Simulation summary

Formula & Space group & measured & Functional & V/N [Å^3/atom] \\
\hline
RaF₂ & Fm3̄m & volume 21.65 Å³/atom (diffraction) & r2SCAN meta-GGA & 21.8 \\